DFT results

formula, symmetry, case, theory, remark, result, measured
Cu2BaSe2, No. 164, -, MS2, -, calculated minimum direct band gap 0.691 eV, Cu2BaSe2 (Pnma): band gap = 1.63 eV (diffuse reflectance)
ordered Mg0.5Zn0.5O, No. 129, at 3 GPa, GGA-PBEsol, -, average volume per atom 9 Å3/atom, -
In2AuAg5, No. 139, -, GGA-PBEsol, -, density of states N(E) averaged over approximately E_F ± 0.2 eV 0.301 states/eV per atom, -
Sr3SeTe2, P-3m1, -, GGA-PBEsol, without LO-TO splitting, top zone-centre optical mode 164 cm^-1, -